Simulation summary

Formula  Symmetry  System  measured  Theory  Remark  Atomic volume [Å^3/atom]
Y6PO12  R-3, #148  -  -  HSE  -  12.8
Au3Sn  P6_3/mmc, #194  -  -  revTPSS  doubtful: it relaxed to a cell whose proportions differ from the given one's by over 8%  18.5
Sr2GaO3H  I4mm, #107  -  -  MACE-MPA-0 (machine-learned potential)  -  14.2
AuIn2Sn2Sb  R-3m  -  -  LDA  -  24.4
Sn3Ge5  P-4m2, #115  -1.5% biaxial strain parallel to (110)  -  GGA-PBEsol  -  26.7
HfZrN2  P6_3/mmc, #194  -  -  optPBE-vdW  -  12.0
ZnHg3Te4  R3m, #160  -  -  optB88-vdW  -  35.7
Cu2Sb-type MnAlGe  P4/nmm  -  volume 15.15 Å³/atom (diffraction)  r2SCAN+rVV10  -  14.7
RbK3S2  P-4m2, #115  -  -  r²SCAN  -  35.2
AgLiHgSiTe4  I-4, #82  -  -  SevenNet-l3i5 (machine-learned potential)  -  31.8
LaPd2Cd  R-3m, #166  -  -  r²SCAN  -  22.1
Nb8CuAg3  I4mm, #107  -  -  r²SCAN  -  17.4